Simulation summary

GdVO4 (space group P4/nbm), -2% uniaxial strain along [110]
functional: r2SCAN meta-GGA
maximum local spin moment: 6.939 Bohr magnetons
elastic strain energy: 2.243 meV atom⁻¹
σ (uniaxial, tension positive): -2.983 GPa

Sr2Mg2Pd2SnGe3 (space group C2)
functional: DFT (PBEsol)
isotropic aggregate V<sub>P</sub>: 4.367 km/s
transverse elastic wave velocity in the polycrystal: 2.419 km/s
θ<sub>D</sub> from the mean sound velocity: 289.1 K

Ge2 Pb1 Si1 (space group C2/m), uniaxially strained by +1% along [010]
functional: r2SCAN meta-GGA
a: 13.96 Å
b: 4.187 Å
lattice parameter c: 7.278 Å
density: 6.027 g/cm³
mean distance to the closest neighbouring atom: 2.487 Å
shortest bond length from Si to its first coordination sphere: 2.394 Å

CdGa2Se4 (space group P-42m), on the lattice of MgGa2Se4
functional: AM05
calculated band-gap energy: 1.10 eV
lab value: unstrained CdGa2Se4 (I-4): band gap 2.43 eV (single crystal, photoelectric measurements)

TiWPtAl3 (space group Amm2), -3% uniaxial strain along [010], other dimensions held
functional: HLE17
D(E) averaged from about 0.2 eV below to about 0.2 eV above E<sub>F</sub>: 0.357 states/eV per atom

Au1 Bi1 In2 Sn1 (space group P3m1)
functional: DFT (PBEsol)
D(E) averaged from about 0.2 eV below to about 0.2 eV above E<sub>F</sub>: 0.483 states/eV per atom

hexagonal Pd<sub>2</sub>Ge (space group P-62m), (0001) biaxial strain, ε = +1%
functional: DFT (PBEsol)
remark: without LO-TO splitting
top zone-centre optical mode: 236 cm^-1

Bi2 S6 Sr1 (space group P-31m), +2% [1-100] uniaxial strain, lateral dimensions fixed
functional: optB86b-vdW
calculated band-gap energy: 0.00 eV

D019 Fe<sub>3</sub>Sn, (0001) biaxial strain, ε = -1.2%
functional: HSE06 hybrid DFT
V/N: 14.6 Å³ per atom
lab value: unstrained Fe3Sn (P63/mmc): volume 13.98 Å³/atom (diffraction)

hexagonal CdS, (0001) biaxial strain, ε = +3%
functional: HSE06 hybrid DFT
calculated band-gap energy: 2.08 eV
lab value: unstrained CdS (hexagonal, P63mc): band gap 2.42 eV

Cd2 Hg1 Mg2 Te5 (space group R3m), P = 1.5 GPa
functional: HSE06 hybrid DFT
a: 4.566 Å
lattice parameter c: 55.64 Å
density: 5.515 g/cm³
mean distance to the closest neighbouring atom: 2.783 Å
shortest bond length from Hg to its first coordination sphere: 2.803 Å
longest Hg bond length in the first coordination shell: 2.806 Å

Ag2 Cs1 Na1 Se2 (space group P-3m1)
functional: r2SCAN meta-GGA
electron effective mass: 0.10 mₑ

Cd4 Se1 Te4 Zn1 (space group Imm2)
functional: PET-OMat-S (machine-learned potential)
bulk modulus K: 37 GPa

ordered Si<sub>0.5</sub>Ge<sub>0.5</sub> (space group P-6m2)
functional: Tersoff (force field)
V/N: 21.3 Å³ per atom

Al1 Ge1 (space group P-1)
functional: HSEsol
remark: doubtful
calculated band-gap energy: 0.27 eV

Cu2 Se2 Si1 Te2 Zn1 (space group Fmm2)
functional: HSE06 hybrid DFT
max. Γ phonon freq. (computed cell): 389.5 cm^-1

B1 In1 Ta1 Ti2 (space group P4/mmm)
functional: PET-OMat-S (machine-learned potential)
formation energy from the elements: -0.29 eV atom⁻¹

Ag4 F5 Li1 (space group I4/m)
functional: DFT (PBEsol)
formation energy from the elements: -1.29 eV atom⁻¹

C1 Hf2 Si1 (space group P6<sub>3</sub>/mmc)
functional: DFT-LDA
V/N: 14.9 Å³ per atom

C1 Cr1 N2 W2 (space group C2), P = 5 GPa
functional: r2SCAN meta-GGA
V/N: 9.6 Å³ per atom

ordered HgS<sub>0.75</sub>Te<sub>0.25</sub> (space group R3m)
functional: PET-OMAD-S (machine-learned potential)
elastic stiffness coefficient c<sub>44</sub>: 10.35 GPa
isotropic Poisson ratio (VRH): 0.387
isotropic aggregate V<sub>P</sub>: 2.964 km/s
transverse elastic wave velocity in the polycrystal: 1.271 km/s
θ<sub>D</sub> from the mean sound velocity: 141.8 K

Au1 Ba2 I1 O2 (space group R-3m)
functional: r2SCAN meta-GGA
ε(0): 8.6

Ag2 Ru1 W1 (space group Cmcm)
functional: DFT (PBEsol)
remark: without LO-TO splitting
top zone-centre optical mode: 257 cm^-1

In2 Nb1 V5 (space group I4/mmm)
functional: r²SCAN-L
V/N: 16.0 Å³ per atom